DFT results

Calculations on Zr2N2Se [P63/mmc] with HSE06 + spin-orbit coupling yield an intrinsic Seebeck coefficient at 600 K with DOS scattering of -362 μV K⁻¹ and an intrinsic Seebeck coefficient at 900 K with DOS scattering of -330 μV K⁻¹. With r2SCAN meta-GGA, we obtain for Ru incorporated on the Al site (Ru_Al) in a-AlN (atomic ratio Al:N = 50:50) (mean over sites, Fermi level at the valence band's top, against hcp Ru and fcc Al) (remark: the same calculation in HSE06 failed its lab check in oxides; a learned potential made the glass) a formation energy of the +3 charge state of 5.25 eV, a formation energy of the +2 charge state of 4.64 eV, a formation energy of the +1 charge state of 4.64 eV, a formation energy of the 0 charge state of 5.64 eV and a formation energy of the -1 charge state of 7.44 eV. Calculations on Sm3Rh [Pnma] with r2SCAN meta-GGA yield a ΔE_f of -0.5 eV per atom. With r2SCAN meta-GGA, we obtain for recoil-free γ-ray resonance absorption by iridium-193 in IrMn2 [Pnma] a Mössbauer quadrupole splitting of iridium of 1.13 mm/s, a V_zz at the Ir nucleus of 7.30 ×10²¹ V/m² and an EFG asymmetry parameter η at the Ir site of 0.21. With r2SCAN meta-GGA, we obtain for AuPd3B [C2/m] a V_zz at the Au nucleus of 7.23 ×10²¹ V/m², an EFG asymmetry parameter η at the Au site of 0.00, a magnitude of the Au quadrupole coupling constant of 95.6 MHz and a frequency of the uppermost Au NQR line of 47.8 MHz. Calculations on MnRh6Ga [P4/mmm] with r2SCAN + spin-orbit coupling yield an orbital moment of Mn for c-axis magnetisation of 0.025 μ_B and a Mn orbital magnetic moment (spin quantization axis along a) of 0.028 μ_B. Calculations on Mn on Sn's site in chalcopyrite ZnSnP2 [I-42d] (in the growth that favours it most) with r2SCAN with HSE06 band edges yield an E_form at the VBM (q = +1) of 1.46 eV and an E_form at the VBM (q = 0) of 1.49 eV. Calculations on Co3TeO8 [C2/m] with r2SCAN+U+rVV10 yield an E_hull of 141 meV per atom, a ρ_calc of 5.67 g/cm³ and a formation enthalpy with spin-orbit coupling of -0.994 eV per atom. Calculations on BiAsN [C2/m] with r2SCAN+rVV10 shifted to the HSE06 gap (remark: The value of refractive_index_at_long_wavelengths lies beyond what a crystal can have, so it's doubtful; The value of electronic_permittivity lies beyond what a crystal can have, so it's doubtful) yield a refractive index in the long-wavelength limit of 9.08 and a refractive index n (λ = 589 nm) of 1.04. With r2SCAN + spin-orbit coupling, we obtain for RuMg2Ag3O6 [C2/m] a Ru orbital moment for magnetization along [304] of -0.007 μ_B and an orbital moment per Ru atom for M ∥ [1 0 −0.24] of -0.010 μ_B. With HSE06 hybrid DFT, we obtain for electrons in ErIr3B2 [P6/mmm] a thermopower at 600 K for a doping level of 1e+18 cm⁻³ of -9 μV K⁻¹, a thermopower at 600 K for a doping level of 1e+19 cm⁻³ of -9 μV K⁻¹, a thermopower at 600 K for a doping level of 1e+20 cm⁻³ of -9 μV K⁻¹ and a thermopower at 600 K for a doping level of 1e+21 cm⁻³ of -9 μV K⁻¹. Calculations on HoTlRb2F6 [I4/m] with r2SCAN meta-GGA (remark: 4f levels left out) yield a calculated band gap with SOC of 5.13 eV and a calculated SOC-corrected minimum direct gap of 5.13 eV. Calculations on Co2TaScSb2 [Pmn21] with HSE06 + spin-orbit coupling yield a thermopower S (undoped, T = 600 K) of 47 μV K⁻¹. Calculations on IrAg3Cl7 [Cm] with r2SCAN+rVV10 yield a V_zz at the Ir nucleus of -13.7 ×10²¹ V/m², an EFG asymmetry parameter η at the Ir site of 0.75, a magnitude of the Ir quadrupole coupling constant of 271 MHz and a frequency of the uppermost Ir NQR line of 148 MHz. With r2SCAN+rVV10, we obtain for copper(II) tetrafluoroborate [C2/m] a Cu RMS displacement per axis at 298 K of 0.151 Å, a B RMS displacement per axis at 298 K of 0.137 Å and a F RMS displacement per axis at 298 K of 0.163 Å. When Cu2Mg (Fd-3m) is measured, the Debye temperature is 332 K (C15). Calculations on Cu2Mg Laves phase with vdW-DF-cx yield a speed of sound for longitudinal waves of 5.05 km s⁻¹, a transverse sound speed c_T of 2.61 km s⁻¹ and a θ_D of 358 K. Calculations on PdNaH2F8 [P-1] with r2SCAN+rVV10 shifted to the HSE06 gap yield a refractive index n (λ = 589 nm) of 0.87. With r2SCAN meta-GGA, we obtain for In4Ba [P-1] a 66 component of the elastic stiffness tensor in Voigt notation of 13.4 GPa and a 16 component of the elastic stiffness tensor in Voigt notation of -1.0 GPa. With r2SCAN + spin-orbit coupling, we obtain for TaFe2Ge [Fm-3m] an orbital moment of Fe for c-axis magnetisation of 0.056 μ_B and a Fe orbital magnetic moment (spin quantization axis along a) of 0.043 μ_B. With HSE06 + spin-orbit coupling, we obtain for zirconium diarsenide [Pnma] a thermopower S (undoped, T = 900 K) of -6 μV K⁻¹. With r2SCAN meta-GGA, we obtain for V2Li2SeS3 [P3m1] an electron effective mass m* of 2.90 m0. Measurements on Ag2GeS3 (Cmc21) find a band gap of 1.98 eV (optical absorption edge). With evGW0, we obtain for Ag2GeS3 [Cmc21] (on the r2SCAN structure) a calculated band gap E_g of 2.1 eV. With r2SCAN meta-GGA, we obtain for Ir3Mn [Pmmn] an EFG asymmetry parameter η at the Mn site of 0.28. With r2SCAN+U, we obtain for KCr(SO4)2 [P-3] (at 300 K) a percentage of the inverse lifetime of heat-carrying phonons due to four-phonon collisions of 17 and a percent of lattice heat conduction due to interband phonon tunneling of 11. With r2SCAN meta-GGA, we obtain for Pt4CoCa2Ge3 [P-4m2] an EFG asymmetry parameter η at the Ca site of 0.36, a V_zz at the Co nucleus of -1.30 ×10²¹ V/m² and an EFG asymmetry parameter η at the Co site of 0.00. Calculations on the Pt2Ge3(100) (Pnma)/Mo3Ge(111) (Pm-3n) interface with r2SCAN+rVV10 (remark: the work of separation and contact potential missed their lab checks) yield a work function of Pt2Ge3 minus that of Mo3Ge of 0.60 eV. Calculations on PtAuSbO6 [C2/c] with r2SCAN meta-GGA yield an electron effective mass m* of 0.64 m0. With r2SCAN meta-GGA, we obtain for NpNa3F8 [I4/mmm] an atomic volume of 13 Å3/atom. With r2SCAN+rVV10, we obtain for Y4SiSb2 [I-42d] a magnitude of the Sb quadrupole coupling constant of 112 MHz and a frequency of the uppermost Sb NQR line of 30.5 MHz. Calculations on alpha-sodium manganese dioxide with r2SCAN meta-GGA yield a mean-field transition temperature T_MF of 214 K, a Curie–Weiss θ of -293 K, a spin wave (SW) bandwidth W_SW of 33 meV and a maximum magnon propagation speed of 13 km s⁻¹. With r2SCAN meta-GGA, we obtain for Pt4Pd2Mg2B [I4/mmm] a V_zz at the Pd nucleus of -1.99 ×10²¹ V/m². Calculations on ZnCo4Mn [C2/m] with r2SCAN + spin-orbit coupling yield an orbital magnetic moment of manganese with spins along the b axis of 0.017 μ_B and an orbital moment per Mn atom for M ∥ [0.11 0 1] of 0.018 μ_B.